Simulation summary

PrOCl (praseodymium oxide chloride) (space group P4/nmm) / DFT (LDA) / magnetic moment 0.67 μB per atom
AgAl (space group R-3m), (10-11) surface plane, 5.1 Å film / DFT (LDA) / theoretical electronic band gap 0.00 eV
Pt3Bi2S2 (space group I213) / DFT-r2SCAN / DOS within ~0.4 eV of E_F 0.228 states/eV per atom
WSe2 (tungsten(IV) selenide), two-dimensional (2D) nanosheet / PW91 / ionization potential (IP) 5.15 eV
Li3As (trilithium arsenide) (space group Pm-3m), (111) surface plane, 11.4 Å film / MACE-MPA-0 (machine-learned potential) / γ_surf 0.43 J m⁻²
VTiSi4 (space group C2/m) / DFT-PBEsol / DOS within ~0.4 eV of E_F 0.450 states/eV per atom
HfGe2 (space group Cmcm) / PET-OMAD-S (machine-learned potential) / E_form -0.57 eV atom⁻¹
Cu3Au-type MnPt3, (111) surface plane, 6.7 Å film / DFT-PBE / magnetic moment 1.09 μB per atom
IrCo3 (space group P-6m2), neutral Co-on-Ir antisite, 36-atom cell / DFT-r2SCAN / DOS within ~0.4 eV of E_F 0.855 states/eV per atom / spin polarization near the Fermi level -46.77 % / total spin moment per cell 55.01 Bohr magnetons / maximum local spin moment 2.007 Bohr magnetons
ordered Ga0.5Al0.5P (space group Pmn2_1), (100) surface plane, 3.8 Å film / DFT (LDA) / ionization potential (IP) 6.08 eV
K2NaAlAs2 (space group Ibam) / DFT-PBE / lattice parameter along the a axis 6.808 Å / length of lattice vector b 15.11 Å / length of lattice vector c 6.522 Å / crystal density 2.753 g/cm³ / average nearest-neighbor distance 2.891 Å / average bond length from As to its 2 closest atoms 2.558 Å [measured: density = 2.85 g/cm³ (orthorhombic, X-ray density)]
ordered PtSe0.25S1.75 (space group P3m1) / r²SCAN+D3(BJ) / lattice parameter along the a axis 7.144 Å / length of lattice vector c 5.117 Å / crystal density 7.958 g/cm³ / average nearest-neighbor distance 2.395 Å / average spacing between adjacent layers 5.117 Å
ZnWO4 (zinc tungsten oxide) (space group P2/c), (001) surface plane, 9.9 Å film / DFT-PBEsol / CBM depth below vacuum 4.94 eV
wurtzite magnesium telluride, Mg-site In, 1 in 18 / DFT-PBE (remark: doubtful) / total spin moment per cell 0.499 Bohr magnetons / maximum local spin moment 0.110 Bohr magnetons
AlAsGa2Sb2 (space group P3m1) / DFT-PBEsol / bulk modulus B 56 GPa
rock-salt scandium mononitride (space group Fm-3m), (110) surface plane, 9.6 Å film / DFT-HSE06 / theoretical electronic band gap 1.44 eV [measured: bulk ScN (rock salt, Fm-3m): band gap = 1.2 eV (ARPES)]